Computed values

crystal & space group & case & measured & functional & result \\
\hline
ZnLiPS4 & I-4 & biaxial ε∥ = -1.5%, (001) plane & unstrained ZnLiPS4 (I-4): a = 5.738, c = 8.914 Å (diffraction) & DFT (PBEsol) & lattice parameter along the a axis 5.637 Å; c-axis lattice parameter 9.062 Å; volumetric mass density 2.670 g/cm3; mean nearest-neighbor separation 2.139 Å; smallest first-neighbour distance of phosphorus 2.052 Å; longest P–X distance (X = first-shell neighbor) 2.052 Å \\
SnAgNi2 & Fm-3m & - & - & DFT (PBEsol) & lattice parameter along the a axis 6.087 Å; volumetric mass density 10.13 g/cm3; mean nearest-neighbor separation 2.636 Å; smallest first-neighbour distance of silver 2.636 Å; longest Ag–X distance (X = first-shell neighbor) 2.636 Å \\
CoNi2Cu2 & R-3m & -0.5% biaxial strain in the (10-10) plane & - & DFT (PBEsol) & lattice parameter along the a axis 2.475 Å; c-axis lattice parameter 30.28 Å; volumetric mass density 9.450 g/cm3; mean nearest-neighbor separation 2.439 Å; smallest first-neighbour distance of cobalt 2.426 Å; longest Co–X distance (X = first-shell neighbor) 2.475 Å \\
ordered Al0.5Ga1.5O3 & Cm & biaxial ε∥ = +1.5%, (001) plane & - & DFT (PBEsol) & lattice parameter along the a axis 12.33 Å; b-axis length 3.052 Å; c-axis lattice parameter 5.729 Å; volumetric mass density 5.278 g/cm3; mean nearest-neighbor separation 1.865 Å; smallest first-neighbour distance of oxygen 1.835 Å \\
NbYO4 & P21/c & biaxial ε∥ = -0.5%, (100) plane & unstrained NbYO4 (β-fergusonite, C2/c): density = 5.57 g/cm³ (calculated from cell) & DFT (PBEsol) & lattice parameter along the a axis 5.831 Å; b-axis length 4.930 Å; c-axis lattice parameter 5.735 Å; volumetric mass density 5.283 g/cm3; mean nearest-neighbor separation 2.002 Å; smallest first-neighbour distance of niobium 1.936 Å \\
TaPb2FeO6 & Fm-3m & biaxial ε∥ = +2%, (111) plane & - & DFT (PBEsol) & lattice parameter along the a axis 8.041 Å; volumetric mass density 9.553 g/cm3; mean nearest-neighbor separation 2.158 Å; smallest first-neighbour distance of lead 2.798 Å; longest Pb–X distance (X = first-shell neighbor) 2.877 Å; strain perpendicular to the (111) plane -1.644 % \\
SnSi3C2Ge2 & Pm & at 5 GPa & - & r2SCAN meta-GGA & lattice parameter along the a axis 4.860 Å; b-axis length 3.089 Å; c-axis lattice parameter 7.983 Å; volumetric mass density 5.159 g/cm3; mean nearest-neighbor separation 2.057 Å; smallest first-neighbour distance of carbon 1.846 Å \\
FeGaGe & Fddd & - & - & DFT (PBE) & lattice parameter along the a axis 5.032 Å; b-axis length 8.676 Å; c-axis lattice parameter 15.97 Å \\
GaVC2 & P3m1 & +1.5% uniaxial strain along [0001] & - & DFT (PBEsol) & lattice parameter along the a axis 3.364 Å; c-axis lattice parameter 9.484 Å; volumetric mass density 5.171 g/cm3; mean nearest-neighbor separation 1.937 Å; smallest first-neighbour distance of gallium 1.977 Å; longest Ga–X distance (X = first-shell neighbor) 2.089 Å \\
Au2Cs2I3Cl3 & Fmm2 & +2.4% [001] uniaxial strain & - & DFT (PBE) & lattice parameter along the a axis 11.60 Å; b-axis length 11.63 Å; c-axis lattice parameter 11.80 Å; volumetric mass density 4.784 g/cm3; mean nearest-neighbor separation 2.793 Å; smallest first-neighbour distance of gold 2.319 Å \\
CuCo2Ge2 & Pmma & -0.8% biaxial strain in the (100) plane & - & DFT (PBE) & lattice parameter along the a axis 5.041 Å; b-axis length 3.844 Å; c-axis lattice parameter 6.624 Å; volumetric mass density 8.452 g/cm3; mean nearest-neighbor separation 2.405 Å; smallest first-neighbour distance of germanium 2.360 Å \\
Ni2Pd3Co & C2/m & -1.5% [001] uniaxial strain & - & DFT-LDA & lattice parameter along the a axis 13.51 Å; b-axis length 2.646 Å; c-axis lattice parameter 4.346 Å; volumetric mass density 11.14 g/cm3; mean nearest-neighbor separation 2.541 Å; smallest first-neighbour distance of palladium 2.539 Å \\
MoV3O8 & Cm & at 6 GPa & - & r2SCAN meta-GGA & lattice parameter along the a axis 12.23 Å; b-axis length 3.674 Å; c-axis lattice parameter 6.322 Å; volumetric mass density 4.704 g/cm3; mean nearest-neighbor separation 1.798 Å; smallest first-neighbour distance of molybdenum 1.908 Å \\
NbTa2N3 & P-6 & - & - & DFT (PBE) & lattice parameter along the a axis 5.235 Å; c-axis lattice parameter 2.922 Å; volumetric mass density 11.90 g/cm3; mean nearest-neighbor separation 2.090 Å; smallest first-neighbour distance of nitrogen 2.046 Å; longest N–X distance (X = first-shell neighbor) 2.187 Å \\
NbTaLi2O6 & R3 & - & - & DFT (PBEsol) & lattice parameter along the a axis 5.138 Å; c-axis lattice parameter 27.58 Å; volumetric mass density 6.062 g/cm3; mean nearest-neighbor separation 1.932 Å \\
GeBi4Te7 & P-3m1 & biaxial ε∥ = +1.5%, (0001) plane & unstrained GeBi4Te7 (GeSb4Te7 type, trigonal, P-3m1): a = 4.36 Å; unstrained GeBi4Te7 (hexagonal, P-3m1): density = 7.61 g/cm³ & rev-vdW-DF2 & lattice parameter along the a axis 4.461 Å; c-axis lattice parameter 23.68 Å; volumetric mass density 7.331 g/cm3; mean nearest-neighbor separation 3.099 Å; smallest first-neighbour distance of germanium 3.048 Å; longest Ge–X distance (X = first-shell neighbor) 3.048 Å \\
KCo4Ge2 & I4/mcm & - & - & DFT (PBE) & lattice parameter along the a axis 7.753 Å; c-axis lattice parameter 7.176 Å \\
γ-InSe & R3m & - & a = 4.002, c = 24.961 Å (γ, single crystal), density = 5.59 g/cm³ (rhombohedral) & PBE+D3(BJ) & lattice parameter along the a axis 4.037 Å; c-axis lattice parameter 24.90 Å; volumetric mass density 5.493 g/cm3; mean nearest-neighbor separation 2.661 Å \\
VTiHf2N4 & P4mm & - & - & r2SCAN meta-GGA & lattice parameter along the a axis 3.097 Å; c-axis lattice parameter 8.778 Å; volumetric mass density 10.10 g/cm3; mean nearest-neighbor separation 2.078 Å; smallest first-neighbour distance of hafnium 2.076 Å; longest Hf–X distance (X = first-shell neighbor) 2.372 Å \\
Sn3Ge4Si5 & P3m1 & -0.5% biaxial strain in the (0001) plane & - & DFT (PBEsol) & lattice parameter along the a axis 4.055 Å; c-axis lattice parameter 20.29 Å; volumetric mass density 4.524 g/cm3; mean nearest-neighbor separation 2.456 Å; smallest first-neighbour distance of silicon 2.370 Å; longest Si–X distance (X = first-shell neighbor) 2.530 Å \\
PtLa2Si6 & Amm2 & biaxial ε∥ = -1.6%, (001) plane & - & DFT (PBEsol) & lattice parameter along the a axis 4.026 Å; b-axis length 3.921 Å; c-axis lattice parameter 22.29 Å; volumetric mass density 6.055 g/cm3; mean nearest-neighbor separation 2.516 Å; smallest first-neighbour distance of lanthanum 3.035 Å \\
NiLi3Rb2O4 & Ibam & - & - & PBE+U & lattice parameter along the a axis 4.929 Å; b-axis length 9.809 Å; c-axis lattice parameter 11.49 Å \\
ε-FeSi & P213 & - & a = 4.487 Å (single crystal, powder X-ray diffraction), density = 6.1 g/cm³ (cubic, 298 K) & DFT (PBEsol) & lattice parameter along the a axis 4.423 Å; volumetric mass density 6.444 g/cm3; mean nearest-neighbor separation 2.269 Å; minimum Fe–neighbor distance d_min 2.269 Å \\
α-Ga2O3 & R-3c & at 6 GPa & Ga2O3 (α (corundum), R-3c) at ambient pressure: a = 4.982, c = 13.433 Å, density = 6.4762 g/cm³ (297 K, X-ray density) & DFT (PBEsol) & lattice parameter along the a axis 4.960 Å; c-axis lattice parameter 13.29 Å; volumetric mass density 6.593 g/cm3; mean nearest-neighbor separation 1.913 Å; smallest first-neighbour distance of oxygen 1.913 Å; longest O–X distance (X = first-shell neighbor) 2.059 Å \\
ScIn2AlO6 & Cm & -2% biaxial strain in the (010) plane & - & DFT-LDA & lattice parameter along the a axis 11.24 Å; b-axis length 3.155 Å; c-axis lattice parameter 6.480 Å; volumetric mass density 5.937 g/cm3; mean nearest-neighbor separation 1.942 Å; smallest first-neighbour distance of scandium 1.900 Å \\
Ni3Ir5Ge4 & Pmm2 & at 2 GPa & - & DFT (PBEsol) & lattice parameter along the a axis 3.971 Å; b-axis length 5.306 Å; c-axis lattice parameter 7.585 Å; volumetric mass density 14.83 g/cm3; mean nearest-neighbor separation 2.444 Å; smallest first-neighbour distance of nickel 2.313 Å \\
Ta3NbC4 & Cmmm & - & - & DFT (PBE) & lattice parameter along the a axis 6.337 Å; b-axis length 8.966 Å; c-axis lattice parameter 3.165 Å; volumetric mass density 12.63 g/cm3; mean nearest-neighbor separation 2.235 Å; smallest first-neighbour distance of niobium 2.249 Å \\
FeTiLa2O6 & R-3 & biaxial ε∥ = -2%, (0001) plane & - & DFT (PBEsol) & lattice parameter along the a axis 5.487 Å; c-axis lattice parameter 13.54 Å; volumetric mass density 6.738 g/cm3; mean nearest-neighbor separation 2.036 Å; smallest first-neighbour distance of titanium 1.944 Å; longest Ti–X distance (X = first-shell neighbor) 1.944 Å \\
AlInTi4C2 & P-6m2 & - & - & DFT (PBEsol) & lattice parameter along the a axis 3.075 Å; c-axis lattice parameter 13.83 Å; volumetric mass density 5.240 g/cm3; mean nearest-neighbor separation 2.306 Å; smallest first-neighbour distance of carbon 2.092 Å; longest C–X distance (X = first-shell neighbor) 2.107 Å \\
SnV3Y4O14 & R-3m & - & - & PBE+U & lattice parameter along the a axis 7.213 Å; c-axis lattice parameter 17.71 Å \\
AlScIn2N4 & R3m & biaxial ε∥ = +0.5%, (0001) plane & - & DFT (PBEsol) & lattice parameter along the a axis 3.179 Å; c-axis lattice parameter 30.85 Å; volumetric mass density 6.598 g/cm3; mean nearest-neighbor separation 2.216 Å; smallest first-neighbour distance of aluminum 2.132 Å; longest Al–X distance (X = first-shell neighbor) 2.153 Å \\
monoclinic WO3 & P21/c & -1% [100] uniaxial strain & WO3 (monoclinic, P21/c): a = 7.297, b = 7.528, c = 7.68 Å (powder, P21/n setting, XRD Rietveld refinement, on the paper's own axes); unstrained WO3 (P21/c): density = 7.16 g/cm³ & DFT (PBE) & lattice parameter along the a axis 7.655 Å; b-axis length 7.573 Å; c-axis lattice parameter 7.867 Å; volumetric mass density 6.753 g/cm3; mean nearest-neighbor separation 1.811 Å; smallest first-neighbour distance of oxygen 1.784 Å \\